Simulation summary

According to LAK, a neutral N interstitial in Al₄Sr (space group I4/mmm) (25-atom supercell) has a DOS within ~0.4 eV of EF of 0.217 states/eV per atom.
At the WC level, Pb substituting for Sb in SbFeO3 (space group R3c) (1 in 6) (remark: doubtful) shows a net spin magnetisation per cell of 0.125 Bohr magnetons and a maximum spin magnetic moment on a single atom of 3.579 Bohr magnetons.
At the LDA level, a neutral S vacancy (site 1 of 3) in ordered ZnS₀.₇₅Se₀.₂₅ (space group P3m1) (32-atom cell, chemical potentials of the pure elements) shows a formation enthalpy of 4.70 eV.
At the HSE06 level, a (11-20) slab of In₂SbBi (approximately 7 Å thick, {110} in cubic notation, with arsenic replacing the outermost bismuth) shows a calculated band gap Eg of 0.80 eV.
According to PBE, Zr₃SiC₄ (space group P6₃mc) has a volume of 14.3 Å3/atom.
According to optB88-vdW, SnZrS₄ (space group P2/m) has a DOS within ~0.4 eV of EF of 0.110 states/eV per atom.
At the r2SCAN level, Mg2Zr3O8 (space group P63mc) shows an a-axis length of 6.374 Å and a c-axis lattice parameter of 9.268 Å.
At the LDA level, the (10-10) facet of wurtzite boron nitride (6.6-Å-thick slab) shows an electron affinity of 1.71 eV. Experiment gives BN (cubic, F-43m) an electron affinity of -0.3 eV.
According to PBE, IrTi₃Si₄ (space group Pm) (remark: doubtful: the average over energy may be far from the value at the Fermi level itself, and can even change the other way) has a DOS within ~0.4 eV of EF of 0.558 states/eV per atom.
At the PBE level, a neutral C vacancy (site 4 of 4) in Si₈C₅Ge₃ (space group P-4) (32-atom cell, chemical potentials of the pure elements) (remark: doubtful: it includes the strain energy of another functional's geometry) shows a formation enthalpy of 2.44 eV.
At the PBE level, the (010) facet of ZrHfCN (space group P2₁/m) (8.1-Å-thick slab) shows an E_vac − EF of 3.20 eV.
According to LDA, an atomically thin sheet of ordered WS₀.₅Se₁.₅ (space group P2/m) (number of layers: 2) has an electron affinity of 4.22 eV.
According to HSE06@PBE, ordered W₀.₅Mo₀.₅O₃ (space group Amm2) has a calculated band gap Eg of 1.81 eV.
According to PW91, CdI2-type magnesium diiodide has an electron effective mass m* of 0.49 mₑ.
According to r2SCAN+rVV10, a sheet of NbS2 (space group R-3m) (3 layers) has a calculated band gap Eg of 0.00 eV. In the lab, bulk NbS2 (phase not stated) shows a band gap of 0 eV (a metal, no gap).
At the PBE level, AlNbTiC (space group P6₃mc) shows a C33 of 272.4 GPa, a C44 of 124.8 GPa, a VRH Poisson's ratio of 0.208, a vL (polycrystal) of 7.729 km/s, an aggregate shear-wave velocity VS of 4.691 km/s and an elastic Debye temperature θD of 636.2 K.
At the LDA level, a neutral Ga vacancy in GaAgBeS₃ (space group P-1) (36-atom cell, chemical potentials of the pure elements) shows a formation enthalpy of 3.20 eV.
According to HSE06, N substituting for O (next to 3 Mg and 1 Zn) in Mg2Zn3O5 (space group Imm2) (20% N) (remark: doubtful: the run may have ended in a false, metastable or unconverged electronic or spin state) has a calculated largest gap near EF of 1.963 eV, a calculated energy gap between occupied and unoccupied states of 0.000 eV, a net spin magnetisation per cell of 0.500 Bohr magnetons and a maximum spin magnetic moment on a single atom of 0.286 Bohr magnetons. In the lab, Zn0.6Mg0.4O (alloy, wurtzite, P63mc) shows an optical gap of 4.35 eV (film, 298 K, direct-gap plot, excitonic edge, barrier layer, optical transmittance).
According to PBEsol, a neutral Sn-on-Mg antisite defect (site 2 of 2) in SnMg₂GeO₆ (space group R3) (40-atom cell, chemical potentials of the pure elements) has a formation enthalpy of 5.59 eV.
At the MACE-MPA-0 (machine-learned potential) level, Hg₃MgS₂O₂ (space group P3m1) shows a shear modulus (VRH average) of 13.78 GPa, a Young's modulus (Voigt–Reuss–Hill average) of 38.23 GPa, a C11 of 66.65 GPa, a C12 of 35.92 GPa, a C13 of 55.74 GPa and a C33 of 131.4 GPa.
At the PBE level, C15 Fe₂Zr shows a DOS within ~0.4 eV of EF of 0.819 states/eV per atom, a spin polarization ratio near the Fermi energy of -12.61 % and a maximum spin magnetic moment on a single atom of 1.900 Bohr magnetons. Measurements on it find an ordered moment of 2.11 μB (single crystal, for Fe, 4.2 K, polarized and unpolarized neutron diffraction).
At the rev-vdW-DF2 level, α-Ga2O3 (space group R-3c) (remark: doubtful: it includes the strain energy of another functional's geometry) shows a formation energy of -2.02 eV atom⁻¹. Experimentally, Ga2O3 (C2/m) has a formation enthalpy of -1083.5 kJ/mol (298 K).
At the PBE level, Al substituting for Sn (next to 6 Se) in Pb4Sn3S2Se5 (space group C2) (1 in 6) (remark: doubtful) shows a substitution energy of 0.19 eV.
At the vdW-DF-C09 level, a substitutional Cd impurity at the In site (site 1 of 2) in Al₂In₂AsSb₃ (space group R3m) (substitution level 1/8) (remark: doubtful: it includes the strain energy of another functional's geometry) shows a substitution energy of 0.48 eV.